Task: estimate the LDA result for SnGeSb4Te4S4 (space group Cm, #8).
Answer: atomic volume 26.9 Å3/atom

Q: What does r2SCAN give for NaYSeS (space group Cm, #8)?
A: The atomic volume is 24.1 Å3/atom.

Task: estimate the PBE result for Cs2LiGaH5F (space group Cm).
Answer: atomic volume 18.2 Å3/atom

Task: estimate the r2SCAN result for YScAl2N4 (space group Cmmm).
Answer: atomic volume 11.0 Å3/atom

Task: estimate the PET-OMAD-S (machine-learned potential) result for PbSnTe2 (space group P4/mmm).
Answer: atomic volume 32.3 Å3/atom

Task: estimate the PBEsol result for FeB-type MnB (space group Pnma).
Answer: atomic volume 8.1 Å3/atom
Experiment gives it a volume of 8.58 Å³/atom (diffraction).

Task: estimate the PBE result for 3C-SiC.
Answer: atomic volume 10.5 Å3/atom
When SiC (F-43m) is measured, the volume is 10.35 Å³/atom (diffraction).

Task: estimate the PBEsol result for GeSiO4 (space group P21/c, #14).
Answer: atomic volume 8.6 Å3/atom

Q: What does PBEsol give for cubic BaSnO3 (space group Pm-3m, #221)?
A: The atomic volume is 14.0 Å3/atom.
In the lab, it shows a volume of 13.87 Å³/atom (diffraction).

Q: What does PBE give for Sc3In2N5 (space group Immm, #71)?
A: The atomic volume is 12.1 Å3/atom.

Task: estimate the PBE result for Fe3Co2Pd (space group Cmmm).
Answer: atomic volume 12.4 Å3/atom

Q: What does PBEsol give for TiMoSi2 (space group Imm2)?
A: The atomic volume is 14.4 Å3/atom.